First-principles data

Q: What does r2SCAN give for the (100) surface of Zn5SeS4 in I-4m2 (ending in Zn5SeS4 over Zn5SeS4, from the bulk band edges)?
A: The electron affinity (EA) is 3.75 eV.

Task: estimate the r2SCAN+U result for Co₂F₂O₃Se(010) surface in No. 62 (top layer F, then Co).
Answer: calculated surface band gap 3.52 eV

Task: estimate the r2SCAN+rVV10 with HSE06 band edges result for a silicon dopant on an aluminum site (SiAl) in copper mercury aluminum selenide (CuHg₂AlSe₄) in No. 82.
Answer: (1+/0) CTL above the VBM 0.87 eV and (1+/0) CTL below the CBM 0.00 eV

In the lab, BaSc2O4 (C2/c) shows a volume of 14.01 Å³/atom (diffraction).
Q: What does r2SCAN give for BaSc2O4 in C2/c?
A: The atomic volume is 14.0 Å³ per atom.